Simulation summary

r2SCAN run on TaNbSi2C4 [P3m1], -3% biaxial strain in the (10-10) plane finished: c-axis lattice parameter = 10.74 angstrom, density = 6.663 g cm⁻³, mean nearest-neighbor separation = 1.919 angstrom, min. Si–1NN distance = 1.873 angstrom, longest Si–neighbour distance in the first coordination sphere = 1.944 angstrom, relative change in the (10-10) interplanar spacing = 1.833 %
HSE06 run on In2BiSbS6 [Pmn21], +0.75% biaxial strain in the (100) plane finished: calculated direct gap E_g,dir = 2.441 eV, strain energy E_s = 0.397 meV/atom, avg. in-plane stress (+ = tension) = 0.346 GPa
PBEsol on HSE06 bands with spin–orbit coupling run on chalcopyrite zinc tin phosphide [I-42d, no. 122], P = 2 GPa finished: isotropically averaged electron mobility μ_e at 300 K = 1885 cm2/V·s, μ_e in the basal plane at 300 K = 1945 cm2/V·s, μ_n (∥ c, T = 300 K) = 1766 cm2/V·s, 300 K hole mobility μ_p, avg. over crystal directions = 273.9 cm2/V·s, basal-plane hole mobility at 300 K = 280.1 cm2/V·s, c-axis hole mobility at 300 K = 261.4 cm2/V·s; vs experimental value: ZnSnP2 (chalcopyrite, I-42d) at ambient pressure: hole mobility 55 cm²/(V s)
HSE06+D3(BJ) run on PtF2Br2 [Cmmm, no. 65] finished: calculated direct gap E_g,dir = 1.992 eV, G_Hill = 17.67 GPa, Young's modulus (Voigt–Reuss–Hill average) = 44.26 GPa, Hill-averaged Poisson ratio = 0.252
PBEsol run on TlSbTeO6 [P312], +2% biaxial strain in the (0001) plane finished: calculated direct gap E_g,dir = 1.467 eV
PBEsol run on A15 trimolybdenum silicide [Pm-3n, no. 223] (remark: without LO-TO splitting) finished: highest optical phonon frequency at Γ = 339 cm⁻¹
PBEsol run on HP-bismuth oxide [P31c, no. 159], +1.6% equibiaxial strain in (10-10), other strain components zero finished: lowest zone-center optical phonon frequency (negative if imaginary) = 38.43 cm⁻¹, one-third of the trace of the high-frequency dielectric tensor = 7.437, mean long-wavelength refractive index = 2.727; vs experimental value: unstrained Bi2O3 (α (bismite), P21/c): refractive index 2.42 (at 589 nm)
PBEsol run on In2Ga3P3As2 [R3m] finished: lowest zone-center optical phonon frequency (negative if imaginary) = 37.02 cm⁻¹
PBEsol run on KVCl3 (potassium vanadium chloride) [P63/mmc, no. 194] (remark: not the ground state) finished: magnetic moment = 0.48 μ_B/atom
TASK run on Ca4Bi6O13 (calcium bismuth oxide) [Amm2, no. 38] (remark: doubtful) finished: average electron effective mass = 0.36 m0
PBEsol run on YAuS2 [R-3m] finished: volume = 26.0 Å^3/atom
r2SCAN+D3(BJ) run on Na2InGaS4 (sodium indium gallium sulfide) [I-4, no. 82] finished: lowest zone-center optical phonon frequency (negative if imaginary) = 90.10 cm⁻¹, one-third of the trace of the high-frequency dielectric tensor = 4.291, mean long-wavelength refractive index = 2.071, refractive index difference n_e − n_o = -0.006
r2SCAN run on ZnAlBSe4 [I-4], on the lattice of ZnAlBS4 finished: ε_s = 8.4
HSE06+D3(BJ) run on 3R-tungsten disulfide [R3m, no. 160], +1.5% shear, axes [1-100] and [11-20] finished: calculated electronic band gap = 1.57 eV; vs experimental value: unstrained WS2 (3R, R3m): optical gap 2.07 eV
LDA run on LiYRhSb (lithium yttrium rhodium antimonide) [F-43m, no. 216] finished: average electron effective mass = 0.41 m0
AM05 run on Zr3MnO (zirconium manganese oxide) [Pm-3m, no. 221] finished: calculated electronic band gap = 0.00 eV
r2SCAN run on Sn2Ge3C5Si2 [P1, no. 1] finished: density = 5.421 g cm⁻³, mean nearest-neighbor separation = 1.909 angstrom, unit cell dimension a = 5.915 angstrom, unit-cell parameter b = 5.961 angstrom, c-axis lattice parameter = 6.040 angstrom, average distance between Ge and its 4 nearest neighbours = 2.147 angstrom
HISS run on Na2GeBr4 [Cmmm] finished: volume = 30.0 Å^3/atom
HSE06 run on half-Heusler ZrRhSb, biaxially strained by +0.5% in the (110) plane finished: calculated direct gap E_g,dir = 2.467 eV
LDA run on HgTl2PbCl4 (mercury thallium lead chloride) [C2/m, no. 12] finished: average electron effective mass = 0.31 m0
r2SCAN run on Ti2NiH2 (titanium nickel hydride) [I4/mmm, no. 139] finished: lowest zone-center optical phonon frequency (negative if imaginary) = 177.8 cm⁻¹
PBEsol run on CaTiN2 (calcium titanium nitride) [Pmmn, no. 59] finished: unit cell dimension a = 3.584 angstrom, unit-cell parameter b = 3.904 angstrom, c-axis lattice parameter = 7.483 angstrom, density = 3.678 g cm⁻³, mean nearest-neighbor separation = 2.006 angstrom; vs experimental value: a = 3.613 Å (293 K, diffraction, on the paper's own axes)
HSE12s run on La2Fe2Al2C [C2/m] (remark: without LO-TO splitting) finished: highest optical phonon frequency at Γ = 749 cm⁻¹
PBEsol run on Pb3SnSeTe3 [P4/mmm, no. 123] finished: bulk modulus = 47 GPa
HSE06 run on AsSb3Se3Te3 [Pm, no. 6] finished: calculated direct gap E_g,dir = 0.540 eV
HSE06 run on PbHgTeSe [Cm, no. 8] finished: enthalpy of formation = -0.31 eV/atom
PBEsol run on intermetallic Ca3MgAg2 [P4/mmm, no. 123] finished: elastic stiffness coefficient c33 = 38.87 GPa, elastic stiffness coefficient c44 = 19.56 GPa, Drude plasma energy ħω_p averaged over directions = 5.360 eV, unscreened plasma energy in the basal plane = 5.465 eV, Drude plasma energy ħω_p along the c axis = 5.144 eV, direction-averaged ρλ = 11.45 10⁻¹⁶ Ω m²
PBEsol+DMFT run on TaW2Mo [C2/m] finished: maximum long-time d-shell magnetic moment in the paramagnetic phase = 0.067 Bohr magnetons, largest instantaneous d-electron local moment = 1.727 Bohr magnetons, quasiparticle mass renormalization = 1.024
r2SCANh run on ScAl5N6 (scandium aluminum nitride) [P3m1, no. 156] finished: calculated electronic band gap = 4.16 eV
r2SCAN run on intermetallic Bi2Pd [Fm-3m, no. 225] finished: volume = 26.3 Å^3/atom; vs experimental value: Bi2Pd (I4/mmm): volume 24.46 Å³/atom (diffraction)
B3PW91 run on Cd4Hg3S6Se [R3m, no. 160], P = 1 GPa finished: calculated direct gap E_g,dir = 1.028 eV
PET-OMAD-S+D3(BJ) (machine-learned potential) run on TiSi2C3 [P3m1, no. 156], +1% equibiaxial strain in (10-10), other strain components zero finished: strain energy E_s = 3.429 meV/atom, avg. in-plane stress (+ = tension) = 4.811 GPa